Calculated properties

Calculations on tetragonal ordered ZnS$_{0.5}$Se$_{0.5}$ in I$\bar{4}$2d, #122 (biaxially strained by +0.5% in the (110) plane) with DD-RSH-CAM yield a theoretical E$_{gap}$ of 3.30 eV.
With HSE06, we obtain for trigonal YCuSSe in P3m1, #156 a theoretical E$_{gap}$ of 2.24 eV.
Calculations on monoclinic NiPt$_5$Cu$_4$Ga$_2$ in C2/m, #12 (at p = 4 GPa) with optB86b-vdW yield a theoretical E$_{gap}$ of 0.00 eV.
Experimentally, unstrained AuSe (α, C2/m) has a band gap of 0.6 eV (bulk). With HISS+SOC, we obtain for β-AuSe (under uniaxial strain of +0.5% in the [001] direction) (remark: doubtful) a theoretical E$_{gap}$ of 0.45 eV.
In experiments on In0.5Ga0.5N (alloy, wurtzite, P63mc), the band gap is 1.75 eV (film, 295 K, optical absorption). With HSE06, we obtain for rhombohedral ordered In$_{0.5}$Ga$_{0.5}$N in R$\bar{3}$m, #166 (biaxially strained by +0.8% in the (10$\bar{1}$0) plane) a theoretical E$_{gap}$ of 1.65 eV.
Calculations on Sc2Rh4ZnGa in P4/mmm with optB88-vdW yield a theoretical E$_{gap}$ of 0.00 eV.
Calculations on monoclinic Sr$_2$ZnAsBi in P2$_1$/m, #11 (at the lattice parameters of Sr$_2$ZnPBi) with HSE06 yield a theoretical E$_{gap}$ of 0.73 eV.
With HSE06+D3(BJ), we obtain for rhombohedral GeSbSe$_3$ in R$\bar{3}$, #148 a theoretical E$_{gap}$ of 0.39 eV.
With GW (G0W0@r²SCAN), we obtain for SrZnCdF6 in P312 a theoretical E$_{gap}$ of 8.04 eV.
With r2SCAN, we obtain for trigonal CoAuCu in P3m1, #156 (biaxially strained by +3% in the (11$\bar{2}$0) plane) a theoretical E$_{gap}$ of 0.00 eV.
Calculations on tetragonal ScTiCu$_4$GaAl in P4/mmm, #123 with AM05 yield a theoretical E$_{gap}$ of 0.00 eV.
Calculations on orthorhombic Ag$_3$InCu$_2$Sn$_2$ in Amm2, #38 with HISS (remark: doubtful: it relaxed to a cell whose proportions differ from the given one's by over 8%) yield a theoretical E$_{gap}$ of 0.00 eV.
Calculations on SrIr2Ge2 in I4/mmm with HSE06 yield a theoretical E$_{gap}$ of 0.00 eV.
With PBEsol, we obtain for rhombohedral CdHg$_6$Se$_5$Te$_2$ in R3m, #160 (at the lattice parameters of MgHg$_6$Se$_5$Te$_2$) a theoretical E$_{gap}$ of 0.00 eV.
With HSE03, we obtain for cubic TaMo in Fd$\bar{3}$m, #227 a theoretical E$_{gap}$ of 0.00 eV.
With HSE06, we obtain for monoclinic NaAuF$_2$ in P2$_1$/m, #11 a theoretical E$_{gap}$ of 0.00 eV.
With r²SCAN-L, we obtain for cubic TaNi$_3$ in Pm$\bar{3}$n, #223 a theoretical E$_{gap}$ of 0.00 eV.
Calculations on Hg3STe2 in C2 with OFR2 yield a theoretical E$_{gap}$ of 0.92 eV.
Calculations on monoclinic CaCd$_2$Ga$_2$N$_4$ in Cm, #8 (at the lattice parameters of CaMg$_2$Ga$_2$N$_4$) with GW (G0W0@r²SCAN) yield a theoretical E$_{gap}$ of 1.54 eV.
Calculations on trigonal Sc$_3$Zn$_2$Al in P$\bar{3}$m1, #164 with PBEsol yield a theoretical E$_{gap}$ of 0.00 eV.
With SCAN, we obtain for Sr2ZnSe2F2 in P-4m2 a theoretical E$_{gap}$ of 2.54 eV.
With HSE06, we obtain for orthorhombic ordered RaBe$_2$As$_{1.5}$P$_{0.5}$ in Amm2, #38 a theoretical E$_{gap}$ of 0.87 eV.
Calculations on orthorhombic ordered Cd$_{0.125}$Zn$_{0.875}$Se$_{0.25}$Te$_{0.75}$ in Pmm2, #25 (biaxially strained by +0.8% in the (010) plane) with HSE06 yield a theoretical E$_{gap}$ of 1.86 eV.
With HSE06, we obtain for AuAg4 in I4/m a theoretical E$_{gap}$ of 0.00 eV.
With PBEsol+D3(BJ), we obtain for trigonal AlB$_2$P$_3$ in P3m1, #156 (under uniaxial strain of +0.75% in the [0001] direction) a theoretical E$_{gap}$ of 0.00 eV.
Calculations on tetragonal TiCuAl$_4$ in I4/mmm, #139 with WC yield a theoretical E$_{gap}$ of 0.00 eV.
With r²SCAN+rVV10, we obtain for orthorhombic BeHgMnSe$_3$ in Imm2, #44 (remark: not the ground state) a theoretical E$_{gap}$ of 0.67 eV.
With LDA, we obtain for WMoNiAl in F-43m (on the lattice of TaMoNiAl) a theoretical E$_{gap}$ of 0.00 eV.
Calculations on monoclinic ordered Mg$_{0.25}$Zn$_{0.75}$Cl$_2$ in C2, #5 with DD-r²SCANH yield a theoretical E$_{gap}$ of 8.05 eV.
With vdW-DF2, we obtain for orthorhombic Nb$_3$CuAu$_2$Zn$_6$ in Cmmm, #65 (ε = -3.6% along [010], all other strain components zero) a theoretical E$_{gap}$ of 0.00 eV.
Calculations on monoclinic ordered Sn$_{0.75}$Si$_{0.25}$O$_2$ in C2, #5 with vdW-DF2 yield a theoretical E$_{gap}$ of 2.09 eV.
Calculations on monoclinic Ca$_4$Cu$_3$AuGa$_2$ in Cm, #8 (biaxially strained by +2% in the (001) plane) with HSE06 yield a theoretical E$_{gap}$ of 0.00 eV.